Simulation summary

LDA predicts that B1 YTe has a volume of 27.4 Å³/atom. Measurements on YTe (Fm-3m) find a volume of 28.30 Å³/atom (diffraction). r2SCAN predicts that RhV7 (I4/mmm, tetragonal) (biaxially strained by -1% in the (001) plane) has a volume of 13.1 Å³/atom. rVV10 gives BiPd4Hf4Sb3 (Fmm2, orthorhombic) a volume of 23.5 Å³/atom. r2SCAN gives MgCaPH (R-3m, rhombohedral) (biaxially strained by +1% in the (0001) plane) a volume of 18.8 Å³/atom.